At the LDA (VWN) level, PdNi (R-3m) shows a net magnetization of 0.5 μB per atom.

At the r2SCAN+rVV10 level, PtPdNi4 (F-43m) shows a net magnetization of 0.6 μB per atom.

According to HSE06, Na2CoO2 (R-3m) has a net magnetization of 0.7 μB per atom.

According to PBEsol, GdOF (P4/nmm) has a net magnetization of 2.3 μB per atom.

According to PBEsol, LaEr2In (P4/mmm) has a net magnetization of 1.2 μB per atom.

At the MGGAC level, TiMn2Ga (Fm-3m) (+2.4% isotropic strain within the (001) plane) (remark: doubtful) shows a net magnetization of 1.3 μB per atom.

According to PBEsol, Ni2Si (Fm-3m) (in the unit cell of Ir2Si) has a net magnetization of 0.0 μB per atom.

At the HSE06 level, Co2HfGa (P4/mmm) (+3% biaxial strain in the (001) plane) shows a net magnetization of 0.3 μB per atom. Experiment gives unstrained Co2HfGa (Fm-3m) a saturation moment per atom of 0.15 μB.

At the HSE06+D3(BJ) level, 1T-VTe2 (P-3m1) shows a net magnetization of 0.5 μB per atom.

According to SOGGA, LaMnSi2 (Cmcm) has a net magnetization of 0.5 μB per atom. Measurements on it find a saturation moment per atom of 0.45 μB (powder, 4.2 K, magnetisation extrapolated to infinite field).

At the PBEsol level, tau-MnAl (P4/mmm) shows a net magnetization of 1.1 μB per atom.

At the PBEsol+SOC level, Ba2RuZnO6 (Fm-3m) (remark: not the ground state) shows a net magnetization of 0.2 μB per atom.

According to HSE06, RhRu (Pm-3m) has a net magnetization of 2.1 μB per atom.

At the HISS level, VCl2 (C2/m) (+3% [010]/[001] shear strain) shows a net magnetization of 0.0 μB per atom.

According to optB86b-vdW, NbWMoO9 (P3m1) has a net magnetization of 0.0 μB per atom.

According to PBEsol, Cd2Fe3Si (R-3m) (+0.8% isotropic strain within the (0001) plane) has a net magnetization of 1.0 μB per atom.

At the rVV10 level, 1T-VSe2 (+0.8% isotropic strain within the (0001) plane) shows a net magnetization of 0.3 μB per atom.

According to r²SCAN, ilmenite-type NaMnCl3 (+1.5% isotropic strain within the (11-20) plane) has a net magnetization of 1.0 μB per atom.

At the PBEsol level, FePt4Ni4 (I4/mmm) shows a net magnetization of 0.8 μB per atom.

According to PBEsol, Gd3Rb2TlS6 (C2/m) has a net magnetization of 1.8 μB per atom.

According to r2SCAN+rVV10, MnNiPdS6 (P312) (remark: not the ground state) has a net magnetization of 0.3 μB per atom.

At the r²SCAN level, MnFeCoNi (I-4m2) (remark: doubtful: it relaxed to a cell whose proportions differ from the given one's by over 8%) shows a net magnetization of 2.2 μB per atom. In experiments on MnFeCoNi (fcc, Fm-3m), the saturation moment per atom is 0.19 μB (as-cast, not at 0 K).

According to LDA, L12 PtNi3 (Pm-3m) has a net magnetization of 0.5 μB per atom. Measurements on it find a saturation moment per atom of 0.38 μB (Cu3Au type (L1_2), ordered, annealed, ordered; extrapolated to 0 K).

At the r²SCAN level, Sm2SbO2 (I4/mmm) shows a net magnetization of 2.0 μB per atom.

According to HSE06, Mn2CoAl (F-43m) (remark: doubtful: the run may have ended in a false, metastable or unconverged electronic or spin state) has a net magnetization of 2.0 μB per atom. When it is measured, the saturation moment per atom is 0.4825 μB (polycrystal, spontaneous magnetisation from isotherms at 2 K up to 10 T).

At the WC level, MnRuNiAl (F-43m) (+1.5% uniaxial deformation along [001]) shows a net magnetization of 1.0 μB per atom.

At the PBEsol+SOC level, NiAu2In (P4/mmm) (in the unit cell of PdAu2In) shows a net magnetization of 0.0 μB per atom.

According to r²SCAN, La2Cr2O3Te2 (I4/mmm) (remark: not the ground state) has a net magnetization of 0.9 μB per atom.

At the LDA level, Hg2CuTi-type Ti2CoSi shows a net magnetization of 0.7 μB per atom.

At the r²SCAN level, CoPd2Ni (P4/mmm) (remark: doubtful: it relaxed to a cell whose proportions differ from the given one's by over 8%) shows a net magnetization of 0.9 μB per atom.

According to PBEsol, gupeiite (Fe3Si) (-2.4% uniaxial deformation along [001]) has a net magnetization of 1.2 μB per atom. In the lab, unstrained Fe3Si (D0_3 (AlFe3 type), Fm-3m) shows a saturation moment per atom of 1.21 μB (6.5 K).

According to PBEsol, MnPd2Ga (Fm-3m) has a net magnetization of 1.0 μB per atom.